DFT results

Calculations on BaSrNiO3 (barium strontium nickel oxide) [Imm2] with CHGNet 0.3.0 (machine-learned potential) yield a bulk modulus K of 74 GPa.

Calculations on SrZnO2 (strontium zinc oxide) [Pnma] with MACE-MPA-0 (machine-learned potential) yield a mean atomic volume of 14.3 Å^3/atom. Experimentally, it has a volume of 13.90 Å³/atom (diffraction).

Calculations on Ta2AsP [Imm2] (-2.25% biaxial strain in the (001) plane) with PBE+SOC yield a calculated bandgap energy of 0.00 eV.

Calculations on an isolated sheet of TiSSe (+3% biaxial strain in its plane) with PBEsol yield a ΔE vs. the undeformed cell of 12.21 meV/atom and an average in-plane stress σ_2D (+ tensile, − compressive) of 2.302 N/m.

Calculations on YSc6AlN8 (yttrium scandium aluminum nitride) [Pm] with LDA yield an E_form of -2.12 eV atom⁻¹.

Calculations on WO3 [P4/nmm] with LDA yield a calculated bandgap energy of 0.50 eV. When WO3 (phase not stated) is measured, the band gap is 2.7 eV (indirect, approximate).

With PBE, we obtain for Ca2NF [P-3m1] a m_e* of 0.37 m0.

With PET-MAD-S 1.6 (machine-learned potential), we obtain for CaLa2Se4 (calcium lanthanum selenide) [I-42d] (remark: without LO-TO splitting) an ω_max(Γ) of 187 cm-1.

With r2SCAN, we obtain for WMoRu5Ir intermetallic [Amm2] a density of states within about 0.2 eV of the Fermi energy of 0.803 states/eV per atom.

Calculations on HfTaSi2 (hafnium tantalum silicide) [P4/mmm] with MACE-MPA-0 (machine-learned potential) yield a bulk modulus K of 130 GPa.

Calculations on tetragonal K2SnBr6 [P4/mnc] (+2.4% biaxial strain in the (001) plane, other dimensions held) with PBE0@PBE yield a calculated bandgap energy of 3.38 eV.

Calculations on Be2CrCo intermetallic [Fm-3m] with PBE yield a calculated bandgap energy of 0.00 eV.

With PBE, we obtain for La2MnScO6 (lanthanum manganese scandium oxide) [P4/mmm] (at 3 GPa) a magnetization M of 0.36 μ_B/atom.

Calculations on ordered Hf0.5Ti0.5Si2 [F222] (+1% uniaxial strain along [001]) with PBE yield a maximum first-shell Si–neighbour separation r_max of 3.317 angstrom and a mean transverse normal strain of -0.150 %.

With PBEsol, we obtain for Ta2V3Si (tantalum vanadium silicide) [P6_3/mmc] a density of states within about 0.4 eV of the Fermi energy of 1.016 states/eV per atom.

Calculations on ordered HfW0.5Mo1.5N3 [P3m1] (-2.25% biaxial strain in the (0001) plane, other dimensions held) with PBEsol yield a density of states within about 0.4 eV of the Fermi energy of 0.324 states/eV per atom, a ΔE vs. the undeformed cell of 26.63 meV/atom and an avg. in-plane stress (+ = tension) of -19.06 GPa.

Calculations on Fe2CoMn intermetallic [R3m] with PBE (remark: doubtful) yield a theoretical density of 8.591 g/cm^3, a ⟨d_NN⟩ of 2.462 angstrom, a length of lattice vector a of 2.485 angstrom, a length of lattice vector c of 24.46 angstrom and a Mn-site bond length averaged over the 12 nearest neighbours of 2.474 angstrom.

With RPBE, we obtain for ordered HgSe0.4Te0.6 [I-4m2] a lowest zone-center optical phonon frequency (negative if imaginary) of 20.42 cm-1.

With PBEsol, we obtain for Ni4GeSn [P-6m2] (at 2.5 GPa) a density of states within about 0.2 eV of the Fermi energy of 0.601 states/eV per atom.

With PBE, we obtain for double perovskite Ca2TiSiO6 (+3% biaxial strain in the (001) plane) (remark: doubtful) a directional harmonic mean hole mass ⟨1/m_h*⟩⁻¹ of 1.103 m0.

Calculations on ScV2N2Br [P-6m2] with PBEsol yield an E_form of -1.09 eV atom⁻¹.

With PET-OMAD-S (machine-learned potential), we obtain for Nb3W3Zn4 intermetallic [Amm2] a mean atomic volume of 15.1 Å^3/atom.

Calculations on Li2ZrTeO6 [R3] with GW (G0W0@PBE) yield a calculated smallest valence-to-conduction band gap at the same k-point of 5.221 eV.

With r2SCAN, we obtain for an isolated sheet of SnMgO2 (tin magnesium oxide) (-1.5% uniaxial strain along a shortest lattice vector) (remark: doubtful) a valence band maximum below the vacuum level of 3.62 eV.